Calculated properties

LiPdH₃ (Pm-3m, cubic) | r2SCAN | bulk modulus K: 93 GPa
Sr2CuSi (P21/m) | r2SCAN (remark: the magnetic order is undecided) | maximum local magnetic moment: 0.04 Bohr magnetons | magnetisation μ0M: 0.04 T | absolute value of the spin polarization at EF: 18 %
ilmenite magnesium titanium trioxide | HSE06 | calculated smallest direct band-gap energy Eg,dir: 5.33 eV [observed: band gap 3.7 eV (298 K)]
Sr₃Zr₂O₇ (Cmcm, orthorhombic) | HSE06 | calculated Eg: 5.08 eV
Zn3BeTe4 (P-43m) | r²SCAN+rVV10 | ΔHf: -0.50 eV per atom
Pr3Re2N6 (I4/mmm) | r²SCAN+DMFT at 600 K (remark: 4f levels left out) | relative DMFT spectral weight of the magnetic ions at the poorer gap edge (taken as 0 for no gap or a gap set by a wide band): 0.00 %
NdZnAsO (P4/nmm), (102) surface | r²SCAN+rVV10 (remark: 4f levels left out) | IP: 3.92 eV
B27 iron monoboride | r²SCAN+DMFT at 600 K with a fixed double counting | relative DMFT spectral weight of the magnetic ions at the poorer gap edge (taken as 0 for no gap or a gap set by a wide band): 0.00 %
Ti₂VIn (Fm-3m, cubic) | r2SCAN | bulk modulus K: 107 GPa
D019 Fe₃Ge | r2SCAN | maximum local magnetic moment: 2.67 Bohr magnetons | magnetisation μ0M: 1.81 T | absolute value of the spin polarization at EF: 25 % | energy of the lowest non-ferromagnetic order relative to the ferromagnetic state: 66 meV per magnetic atom [observed: ordered moment 2 μB (hexagonal kagome, Mn3Sn type, for Fe), saturation moment per atom 1.43 μB (Ni3Sn type)]
potassium chromate(V) (K₃CrO₄) (Fmm2, orthorhombic) | HSE06 (remark: the magnetic order is undecided) | maximum local magnetic moment: 0.77 Bohr magnetons | magnetisation μ0M: 0.00 T | energy of the lowest non-ferromagnetic order relative to the ferromagnetic state: 0.0 meV per magnetic atom
Pr₂CuFeO₆ (P2₁/c, monoclinic) | r²SCAN+U+rVV10 | shear modulus μ: 81 GPa | E: 210 GPa
Na4Al3Si3O12(OCN) (Ccc2) | diffusion Monte Carlo on cohesion (with LDA's fixed nodes, against r²SCAN) | diffusion Monte Carlo correction to the cohesive energy: 0.02 eV per atom
La₃Ga₅ZrO₁₄ (P321, trigonal) | r2SCAN | density: 5.82 g/cc | signed distance to the hull of all other phases (positive above): 4 meV per atom | cohesive energy per atom: 5.98 eV per atom
calcium thiosilicate (Ca₂SiS₄) (Pnma, orthorhombic) | r2SCAN | shear modulus μ: 21 GPa | E: 54 GPa
BaPtO3 (P63mc) | r2SCAN | density: 8.07 g/cc | signed distance to the hull of all other phases (positive above): 23 meV per atom | cohesive energy per atom: 4.96 eV per atom